formula  symmetry  system  theory  remark  volume per atom [Å^3/atom]  expt.
m-ZrO2  -  -1.6% biaxial strain in the (100) plane  PBE  -  12  unstrained ZrO2 (P21/c): volume = 11.70 Å³/atom (diffraction)
h-BN  P6_3/mmc, hexagonal  +1.2% biaxial strain in the (0001) plane  LDA  -  9  unstrained BN (P63/mmc): volume = 9.04 Å³/atom (diffraction)
LiTaO3  Pnma  -  MACE-MPA-0 (machine-learned potential)  -  11  LiTaO3 (R3c): volume = 10.57 Å³/atom (293 K, diffraction)
orthorhombic PtNiGeSi  Pmn2_1, orthorhombic  -1.2% biaxial strain in the (001) plane  PET-OMat-S (machine-learned potential)  -  14  -
monoclinic Zr3GeSn2  Cm, monoclinic  -  MACE-MPA-0 (machine-learned potential)  -  22  -
trigonal InAl4GaN6  P3m1, trigonal  -  PET-OMat-S (machine-learned potential)  -  12  -
tetragonal Si5C3Ge2  I-4m2, tetragonal  -3% biaxial strain in the (001) plane  r2SCAN  -  13  -
trigonal TaMoN2  P-3m1, trigonal  -0.8% biaxial strain in the (10-10) plane  PET-OMAD-S (machine-learned potential)  -  10  -
orthorhombic LuAlHfO5  Amm2, orthorhombic  at 6 GPa  PBEsol  -  12  -
Mg2ZrTiS6  R3  -  PBE  -  20  -
Ba2ZrTiO6  Amm2  -0.5% uniaxial strain along [100]  rigid-ion Morse (force field)  doubtful  14  -
tetragonal YPd2B2C  I4/mmm, tetragonal  -  PBEsol  -  12  -
tetragonal Ni3Zn2Al  P4/mmm, tetragonal  +1.2% uniaxial strain along [110]  PET-OMAD-S (machine-learned potential)  -  12  -
rhombohedral GaSc3O6  R-3, rhombohedral  at 6 GPa  MACE-MPA-0 (machine-learned potential)  -  12  -
tetragonal GaAl6Sb7  I-4m2, tetragonal  -  PET-OMat-S (machine-learned potential)  -  30  -
monoclinic HfO2  P2_1/c, monoclinic  +1.2% biaxial strain in the (001) plane  PBEsol  -  11  unstrained HfO2 (P21/c): volume = 11.53 Å³/atom (diffraction)
rhombohedral KPd2O3  R-3m, rhombohedral  -  PBEsol  -  16  volume = 16.66 Å³/atom (293 K, diffraction)
D022 TaAl3  I4/mmm, tetragonal  -2% uniaxial strain along [001]  vdW-DF-C09  -  16  unstrained TaAl3 (I4/mmm): volume = 15.75 Å³/atom (293 K, diffraction)
monoclinic Pt3PdGe2Si2  Pm, monoclinic  +0.75% biaxial strain in the (010) plane  r2SCAN  -  16  -
hexagonal CdS  P6_3mc, hexagonal  at 0.5 GPa  PBE  -  26  CdS (F-43m) at ambient pressure: volume = 24.81 Å³/atom (diffraction)
rhombohedral Ge3Si3N8  R3, rhombohedral  -2.4% biaxial strain in the (0001) plane  PBEsol  -  10  -
monoclinic BaSrTi2O6  Cm, monoclinic  +1.5% biaxial strain in the (001) plane  PBEsol  -  12  -
LiNaClBr  R3m  +3% biaxial strain in the (0001) plane  PBE+D3  -  22  -
trigonal Hg2ZnS2Se  P3m1, trigonal  -3% uniaxial strain along [1-100]  Stillinger-Weber (force field)  -  24  -
rhombohedral CoAg2Cu  R3m, rhombohedral  -3% uniaxial strain along [0001]  PET-OMat-S (machine-learned potential)  -  15  -
hexagonal CaIn2  P6_3/mmc, hexagonal  +1.2% biaxial strain in the (0001) plane  MACE-MPA-0 (machine-learned potential)  -  28  -
tetragonal MoRu  P4/mmm, tetragonal  -  PBEsol  -  14  -
orthorhombic MnFePt2Ni4  Pmm2, orthorhombic  -  PBE  -  13  -
orthorhombic W3Re  Immm, orthorhombic  +1.5% uniaxial strain along [001]  MACE-MPA-0 (machine-learned potential)  -  16  -
rhombohedral MnZrO3  R3c, rhombohedral  -  SevenNet-0 (machine-learned potential)  -  13  -
orthorhombic Hf3NbO8  Amm2, orthorhombic  +1.5% biaxial strain in the (001) plane  PBE  -  12  -
Ga3AlSb4  Amm2  -2% uniaxial strain along [010]  PBE  -  30  -